Calculated properties

- SiSbSe3 (R-3): LDA (VWN) calculated E<sub>g</sub> 0.19 eV
- CuAuBa<sub>2</sub> (Fm-3m, no. 225), in the unit cell of Ca<sub>2</sub>AuCu: DFT-r2SCAN DOS within ~0.2 eV of E<sub>F</sub> 0.715 states/eV per atom, mean magnitude of the group velocity on the Fermi surface 5.509 10⁵ m/s, directionally averaged bare plasma frequency 6.298 eV, orientation-averaged ρλ product 9.053 10⁻¹⁶ Ω m²
- GeSiC2 (P-6m2), at 1.5 GPa: r2SCAN+D3(BJ) calculated E<sub>g</sub> 1.65 eV
- GaAl2N3 (P3m1), at 4.5 GPa: DFT-HSE06 calculated E<sub>g</sub> (direct) 4.512 eV [experimental value: GaAl2N3 (alloy, P63mc): band gap 4.87 eV (film, optical transmittance and reflectance)]